First-principles data

At the r2SCAN+SOC level, BaRh$_2$B$_2$ (101) (I4/mmm) (7.3 Å film) (remark: doubtful) shows a density of states within about 0.2 eV of the Fermi level of 0.345 states/eV per atom. At the DFT-PBEsol level, Sc$_3$Ni$_2$Ga (P4/mmm) shows a density of states within about 0.2 eV of the Fermi level of 0.662 states/eV per atom. At the DFT-PBEsol level, Ba$_2$AgCu (P2$_1$/m) shows a density of states within about 0.2 eV of the Fermi level of 0.749 states/eV per atom, a shear modulus (Hill average) of 11.20 GPa, a Young's modulus (Hill average) of 28.77 GPa, a Poisson's ratio (Hill average) of 0.285, a longitudinal speed of sound in a polycrystal of 2.555 km/s and a transverse speed of sound in a polycrystal of 1.402 km/s. According to DFT-PBEsol, the (10-11) surface of MgFe6Ge4 (R-3m) (4.2 Å film) has a density of states within about 0.2 eV of the Fermi level of 0.861 states/eV per atom, a spin polarisation near the Fermi level of -33.52 % and a largest spin moment on one atom of 2.114 μB. At the DFT (r2SCAN) level, BaMn$_2$Bi$_2$ (I4/mmm) (remark: not the ground state) shows a density of states within about 0.2 eV of the Fermi level of 0.739 states/eV per atom, a spin polarisation near the Fermi level of -52.22 % and a largest spin moment on one atom of 4.088 μB. In experiments on it, the ordered moment is 3.83 μB (ThCr2Si2-type, single crystal, for Mn, 4 K, single-crystal neutron diffraction). At the HISS level, PdNiSn4 (P4/mmm) shows a density of states within about 0.2 eV of the Fermi level of 0.318 states/eV per atom. At the DFT (r2SCAN) level, Ru$_2$GeSn (110) (P4/mmm) (6.5 Å film) shows a density of states within about 0.2 eV of the Fermi level of 0.617 states/eV per atom. According to r2SCAN+SOC, the (010) surface of Zr2RhAu6 (C2/m) (3.8 Å film) has a density of states within about 0.2 eV of the Fermi level of 0.402 states/eV per atom. At the hybrid DFT (HSE06) level, a (100) thin film of BaAg$_2$Ge$_2$ (about 9 Å thick, with Cd for the outermost Ag) (remark: doubtful) shows a density of states within about 0.2 eV of the Fermi level of 0.422 states/eV per atom. At the DFT (r2SCAN) level, the (11-20) surface of Ta2N (P-31m) (7.9 Å film) shows a density of states within about 0.2 eV of the Fermi level of 0.523 states/eV per atom. At the DFT (r2SCAN) level, the (0001) surface of WCuAl (P3112) (6.4 Å film) shows a density of states within about 0.2 eV of the Fermi level of 0.652 states/eV per atom. According to DFT-PBEsol, LaAgGa$_2$Al (100) (I-4m2) (6.4 Å film) has a density of states within about 0.2 eV of the Fermi level of 0.575 states/eV per atom. According to DFT (r2SCAN), the (001) surface of LaSc2Ga4 (Immm) (8.8 Å film) has a density of states within about 0.2 eV of the Fermi level of 0.458 states/eV per atom. At the hybrid DFT (HSE06) level, Sr$_8$Ag (I4/mmm) shows a density of states within about 0.2 eV of the Fermi level of 0.920 states/eV per atom. At the DFT (r2SCAN) level, the (110) surface of TiTcCoSn (F-43m) (6.5 Å film) shows a density of states within about 0.2 eV of the Fermi level of 0.874 states/eV per atom. According to DFT (r2SCAN), YWO$_4$ (010) (C2/c) (5.5 Å film) (remark: doubtful: the cell's symmetry or starting geometry may have kept it from a lower structure) has a density of states within about 0.2 eV of the Fermi level of 0.537 states/eV per atom. At the DFT (LDA) level, Sc6Zr2O (C2/m) shows a density of states within about 0.2 eV of the Fermi level of 1.499 states/eV per atom. According to vdW-DF-cx, a 2D sheet of Lu$_2$PbCl$_2$ (R-3m) (2 layers) has a density of states within about 0.2 eV of the Fermi level of 0.202 states/eV per atom. According to hybrid DFT (HSE06), Ca$_2$YAu$_3$ (010) (Cmmm) (15.2 Å film) has a density of states within about 0.2 eV of the Fermi level of 0.572 states/eV per atom. According to hybrid DFT (HSE06), V$_3$Mo (010) (Immm) (12.8 Å film) has a density of states within about 0.2 eV of the Fermi level of 1.017 states/eV per atom. At the BEEF-vdW level, the (110) surface of Pt5Ge (C2/m) (8.9 Å film) shows a density of states within about 0.2 eV of the Fermi level of 0.940 states/eV per atom. At the r2SCAN+SOC level, Sr$_2$AuCu (100) (P2$_1$/m) (11.5 Å film) shows a density of states within about 0.2 eV of the Fermi level of 0.469 states/eV per atom. At the MGGAC level, MgHfZrPd (110) (P4mm) (11.5 Å film) shows a density of states within about 0.2 eV of the Fermi level of 0.715 states/eV per atom. According to HSEsol, TiAu$_2$Zn$_2$ (110) (Cmcm) (8.2 Å film) has a density of states within about 0.2 eV of the Fermi level of 0.462 states/eV per atom.